Simulation summary

rigid-ion Morse (force field) predicts that SrCaTi2O6 (I-42m) has a volume of 12 Å³/atom.
SevenNet-0 (machine-learned potential) predicts that Sb substituting for V in MoVS4 (P-6m2) (1 in 4) (remark: doubtful: it includes the strain energy of another functional's geometry) has a substitution energy of 2.9 eV.
r2SCAN+rVV10 gives TiOBr (Pmmn, no. 59) a volume of 18 Å³/atom. In the lab, it shows a volume of 18.77 Å³/atom (diffraction).
DFT-PBE gives InTe (Fm$\bar{3}$m, no. 225) a lattice constant a of 6.287 Å, a density of 6.479 g/cm³, a mean distance to the nearest neighbour of 3.144 Å and a mean distance from Te to its 6 nearest neighbours of 3.144 Å. In the lab, it shows a = 6.16 Å (diffraction). In the lab, InTe (I4/mcm) shows a density of 6.29 g/cm³ (298 K).
DFT-r2SCAN predicts that an atomically thin sheet of Ga$_2$In$_2$SSe$_3$ (Cm, no. 8) (1 layer) (remark: doubtful) has an electron affinity of 4.3 eV.
AM05 predicts that Zn$_5$S$_2$Se$_2$Te (100) (I$\bar{4}$m2, no. 119) (8.1 Å film) has an ionization energy of 5.2 eV.
DFT-PBE gives a Ge dopant on an Al site in Al$_4$ZnCdO$_8$ (F$\bar{4}$3m, no. 216) (25% Ge) a lattice constant a of 8.487 Å, a mean distance from the doped site to its 6 nearest neighbours of 2.094 Å and a change in volume per atom of 5.404 %.
DFT-PBEsol gives a vanadium dopant on a Ge site (site 2 of 3) in Ge$_3$Si$_3$N$_8$ (Cc, no. 9) (1 in 6) a net spin moment of the cell of 1 μB and a largest spin moment on one atom of 0.707 μB.
AM05 predicts that a Ba dopant on a La site in Al$_6$La (P4/nbm, no. 125) (1 in 4) (remark: doubtful: it includes the strain energy of another functional's geometry) has a substitution energy of 1.4 eV.
DFT-PBEsol gives substitutional Hf in W (1 in 32) a density of states within about 0.4 eV of the Fermi level of 0.439 states/eV per atom.
DFT-PBEsol gives L10 GaTi (110) (P4/mmm, no. 123) (15.7 Å film) a surface energy of 1.6 J/m2.
rev-vdW-DF2 predicts that HfVSe4 (C2/m) has a volume of 22 Å³/atom.
SCAN predicts that a neutral N vacancy (site 2 of 2) in Nb2CN (P-3m1) (48-atom cell) has a density of states within about 0.4 eV of the Fermi level of 0.406 states/eV per atom.
DFT-PBE predicts that thortveitite-type Y$_2$Si$_2$O$_7$ (110) (5.4 Å film) has a mean distance to the nearest neighbour of 1.745 Å, a distance between the film's outermost nuclei of 4.148 Å and a shortest distance between two atoms of 1.630 Å.
DFT (LDA) gives MoW (001) (Imma, no. 74) (8.9 Å film) a work function of 5.0 eV.
PW91 predicts that a neutral missing K atom (next to 3 Br and 3 Cl) in K$_3$Cl$_2$Br (P$\bar{6}$m2, no. 187) (24-atom cell) has a net spin moment of the cell of 0.996 μB and a largest spin moment on one atom of 0.157 μB.
DFT-PBEsol gives Zn$_5$Se$_3$Te$_2$ (100) (Imm2, no. 44) (8.2 Å film) a mean distance to the nearest neighbour of 2.439 Å, a distance between the film's outermost nuclei of 6.906 Å and a shortest distance between two atoms of 2.387 Å.
DFT-PBEsol gives Rb2KB2Ta3O12 (Amm2) a density of 6.026 g/cm³, a mean distance to the nearest neighbour of 1.850 Å, a lattice constant a of 3.925 Å, a lattice constant b of 15.36 Å, a lattice constant c of 8.835 Å and a mean distance from K to its 17 nearest neighbours of 3.089 Å.
WC predicts that ScLi (110) (P4/mmm, no. 123) (12.5 Å film) has a surface energy of 0.9 J/m2.
PET-OMat-S+D3(BJ) (machine-learned potential) predicts that a neutral In vacancy in CdInAlO4 (R3m) (28-atom cell, from the pure elements) has a formation energy of 8.4 eV.
SevenNet-0+D3(BJ) (machine-learned potential) predicts that an In dopant on a Zn site in ZrZnO$_3$ (R3c, no. 161) (1 in 8) has a substitution energy of 0.4 eV.
DFT-PBEsol gives cotunnite-type CaH$_2$ (010) (Pnma, no. 62) (7.1 Å film) a distance between the film's outermost nuclei of 5.961 Å and a shortest distance between two atoms of 2.121 Å.
DFT-r2SCAN gives Ti$_4$ZrHfN$_6$ (Pm, no. 6) a density of states within about 0.4 eV of the Fermi level of 0.393 states/eV per atom.
LAK gives a neutral missing Sc atom in Al$_2$InScO$_6$ (R3, no. 146) (40-atom cell, from the pure elements) (remark: doubtful: it includes the strain energy of another functional's geometry) a formation energy of 13.5 eV.